formula  symmetry  system  theory  remark  result  measured
PdAuSn8  -  (010) film, about 12 Å thick (on the ordered crystal's own axes), with In for the outermost Sn  PBEsol  doubtful  DOS within ~0.2 eV of EF 0.421 states/eV per atom  -
wurtzite CdS(10-10)  No. 186  10.7 Å thick  HSE06@PBE  -  calculated minimum direct energy gap 2.371 eV  bulk CdS (P63mc): band gap = 2.42 eV